Computed values

Calculations on La<sub>2</sub>Te<sub>2</sub>S (space group R-3m) (+1.5% equibiaxial strain in (0001)) with r2SCAN+D3(BJ) yield a volume of 36.0 Å³/atom.

Calculations on Mg<sub>2</sub>Hg<sub>3</sub>S<sub>4</sub>Se (space group I-4m2) with PET-OMat-S (machine-learned potential) yield a K<sub>0</sub> of 49 GPa.

Calculations on La<sub>4</sub>Si<sub>2</sub>O (space group I4/mmm) with r2SCAN yield a calculated density of 5.546 g/cm^3, an average nearest-neighbor distance ⟨d<sub>NN</sub>⟩ of 2.733 Å, a lattice parameter a of 4.794 Å, a unit-cell edge length c of 16.36 Å and an avg. NN distance at the Si site (9 neighbors) of 3.327 Å.

With PBEsol+DMFT, we obtain for molybdenum phosphide (space group I4<sub>1</sub>md) a maximum long-time d-shell magnetic moment in the paramagnetic phase of 0.095 μB, a maximum instantaneous local moment of a d shell of 1.722 μB and a m*/m<sub>band</sub> of 1.110.

Calculations on CaHF (space group P4/nmm) with r2SCAN yield a median energy of optical transitions of 9.635 eV and an energy per atom referenced to the F-43m atomic arrangement of -7.519 meV atom⁻¹.

With PBEsol, we obtain for LaAu<sub>2</sub>Si<sub>2</sub> (space group P4/nmm) a calculated density of 10.17 g/cm^3, an average nearest-neighbor distance ⟨d<sub>NN</sub>⟩ of 2.656 Å, a lattice parameter a of 4.391 Å, a unit-cell edge length c of 9.973 Å and an avg. NN distance at the La site (18 neighbors) of 3.378 Å.

Calculations on NpOI (space group P4/nmm) with HSE06+D3(BJ) yield a volume of 23.0 Å³/atom. In experiments on NpOI (P4/nmm), the volume is 25.14 Å³/atom (diffraction).

Calculations on Ba3NiO4 (space group R-3c) with r2SCAN yield a lattice parameter a of 7.826 Å, a unit-cell edge length c of 16.67 Å, a calculated density of 6.025 g/cm^3 and an average nearest-neighbor distance ⟨d<sub>NN</sub>⟩ of 2.276 Å.

With MACE-MPA-0 (machine-learned potential), we obtain for Sr<sub>4</sub>Sn<sub>3</sub>Si (space group Pmm2) (ε_[001] = +3%, uniaxial) a volume of 33.8 Å³/atom.

Calculations on MnNiN<sub>2</sub> (space group I-42d) with PBEsol yield a formation energy from the elements of -0.23 eV per atom.

Calculations on PbSnHgSe<sub>3</sub> (space group P2<sub>1</sub>/m) with SevenNet-0 (machine-learned potential) yield a formation energy from the elements of -0.34 eV per atom.

With HSE06+D3(BJ), we obtain for AlSeF (space group C2/m) a theoretical electronic band gap of 4.48 eV.

With r2SCAN, we obtain for Cu2VGaO4 (space group P-6m2) (on the lattice of Cu2AlGaO4) a theoretical electronic band gap of 0.00 eV.

With PBEsol, we obtain for LuV<sub>2</sub>O<sub>6</sub> (space group C2/m) a formation energy from the elements of -2.70 eV per atom.

Calculations on wurtzite boron phosphide ([1-100]–[11-20] shear strain: +2.25%) with rSCAN yield a conduction-band effective mass of 0.31 m_0. Measurements on unstrained BP (zincblende, F-43m) find an electron mass of 0.67 m_e (300 K).

With PBEsol, we obtain for Co<sub>5</sub>Pt<sub>2</sub> (space group C2/m) a formation energy from the elements of -0.04 eV per atom.

Calculations on CsMg<sub>3</sub>ZnPAs<sub>2</sub> (space group Pmm2) with SCAN0 yield a theoretical electronic band gap of 2.69 eV.

Calculations on Hf<sub>3</sub>ZrSe<sub>8</sub> (space group R-3m) with BEEF-vdW yield a strong-absorption onset (α = 10 μm⁻¹) of 1.551 eV, a reflectivity at 589 nm of 53.43 %, a n at 589 nm of 3.592, a k at 589 nm of 3.125, a n at 193 nm of 1.913 and a k at 193 nm of 2.090.

With BEEF-vdW, we obtain for CrRu<sub>2</sub>ZnGa (space group Pmmn) (remark: doubtful: it includes the strain energy of another functional's geometry) a formation energy from the elements of -0.04 eV per atom.

With PBEsol, we obtain for Zr<sub>4</sub>FeAl<sub>2</sub>O (space group P-3m1) (lattice fixed to that of Ti<sub>4</sub>FeAl<sub>2</sub>O) an average nearest-neighbor distance ⟨d<sub>NN</sub>⟩ of 2.408 Å and an avg. NN distance at the Zr site (3 neighbors) of 2.306 Å.

With HSE06, we obtain for lanthanum oxide (space group Pnma) a theoretical minimum vertical band gap of 4.106 eV. Experimentally, La2O3 (C-form, Ia-3) has an optical gap of 5.6 eV (film, onset of strong absorption, UV absorption edge).

With mBEEF, we obtain for Ni<sub>2</sub>In (space group P-3m1) a volume of 13.4 Å³/atom. Experiment gives Ni2In (P63/mmc) a volume of 12.97 Å³/atom (diffraction).

With HISS+SOC, we obtain for AlGa4NP4 (space group R3m) a theoretical minimum vertical band gap of 1.369 eV.

Calculations on CsNaOsO<sub>4</sub> (space group I-4) with HSE06 yield a lattice parameter a of 6.440 Å, a unit-cell edge length c of 8.115 Å, a calculated density of 4.047 g/cm^3, an average nearest-neighbor distance ⟨d<sub>NN</sub>⟩ of 2.065 Å, a smallest first-neighbour distance of oxygen of 1.779 Å and a largest O–ligand distance in the first coordination shell of 1.779 Å.

Calculations on Sn<sub>2</sub>ZrPbO<sub>6</sub> (space group P4mm) (at p = 7.5 GPa) with LDA yield a theoretical minimum vertical band gap of 2.287 eV.

With PBEsol, we obtain for ZrWN<sub>2</sub> (space group P-6) a theoretical electronic band gap of 0.00 eV.

With r2SCAN, we obtain for TiMoGe<sub>2</sub>Si<sub>2</sub> (space group F222) a volume of 14.6 Å³/atom.

With HSE06, we obtain for Sc<sub>4</sub>N<sub>2</sub>Te<sub>3</sub> (space group Pnma) (ε_[100] = -3%, uniaxial) a volume of 22.2 Å³/atom.

Calculations on Mo2SSeTe2 (space group R3m, no. 160) with rVV10 yield a conduction-band effective mass of 0.95 m_0.

Calculations on Mg<sub>2</sub>In<sub>3</sub> (space group R-3m) with r2SCAN yield a volume of 23.8 Å³/atom.

With PET-OMat-S+D3(BJ) (machine-learned potential), we obtain for C<sub>23</sub>H<sub>11</sub>F<sub>5</sub>O<sub>2</sub>S<sub>2</sub> (space group P-1) (at p = 1 GPa) a min. optical phonon freq. at Γ (imag. as negative) of 40.15 cm⁻¹.

With GW (G0W0@HSE06), we obtain for ZrAs2O6F2 (space group P-3m1) (+2.4% uniaxial strain along [0001]) a theoretical electronic band gap of 7.48 eV.